Computed values

SiWO4 (Cmmm), on the lattice of SiGeO4 by DFT (LDA) (remark: without LO-TO splitting) → top optical phonon 1088 cm-1
MgSi3 (P-6m2) by SCAN (remark: doubtful: it includes the strain energy of another functional's geometry) → energy of formation 0.49 eV/atom
Pd5Ba (P6/mmm) by DFT-r2SCAN → volume 19.4 Å³/atom
CaZrGe2Si2 (Imm2) by DFT-PBEsol (remark: doubtful: it includes the strain energy of another functional's geometry) → energy of formation -0.34 eV/atom
MnCo2Fe3 (P4/mmm), on the lattice of Fe3Co2Pt by DFT-PBE (remark: doubtful) → spin polarisation near the Fermi level -17.72 %
PtZrSe4 (P-3m1), +1.6% biaxial strain in the (0001) plane by LDA (VWN) → density of states within about 0.2 eV of the Fermi level 0.183 states/eV per atom
quartz-type aluminum orthoarsenate, on the lattice of AlPO4 by HSE06@PBE → calculated band gap 5.90 eV
calcium carbonate (CaCO3) (Pnma) by SevenNet-0+D3(BJ) (machine-learned potential) → volume 12.6 Å³/atom; vs experiment: volume 11.35 Å³/atom (diffraction)
AlIn2Sb3 (I-4m2) by DFT-PBE → volume 34.3 Å³/atom
rhombohedral germanium(II) telluride by r2SCAN+rVV10 (remark: without LO-TO splitting) → top optical phonon 148 cm-1; vs experiment: highest zone-centre phonon 122 cm⁻¹ (rhombohedral, A1 mode, Raman)
BiCd3PAs2 (P-6m2) by DFT-r2SCAN → lattice constant a 4.694 Å, lattice constant c 11.16 Å, density 5.669 g/cm³, mean distance to the nearest neighbour 2.631 Å
BiGaCu6 (P-6m2), -1% biaxial strain in the (0001) plane by AM05 → calculated band gap 0.00 eV
SnHgSTe (P4/mmm), at 1.5 GPa by DFT (LDA) → volume 24.5 Å³/atom
cadmium tin diarsenide (CdSnAs2) (Aem2) by DFT-r2SCAN → density 5.538 g/cm³, mean distance to the nearest neighbour 2.607 Å, lattice constant a 8.678 Å, lattice constant b 8.681 Å, lattice constant c 12.13 Å, mean distance from the Sn site to its 4 nearest neighbours 2.639 Å; vs experiment: CdSnAs2 (chalcopyrite, I-42d): density 5.72 g/cm³
ordered Ge0.5Sn0.5O2 (P6_3mc), on the lattice of GeTiO4 by DFT-r2SCAN → mean electron mass 0.38 m_e
WC-type vanadium(III) nitride by DFT (LDA) → density of states at the Fermi level 0.145 states/eV per atom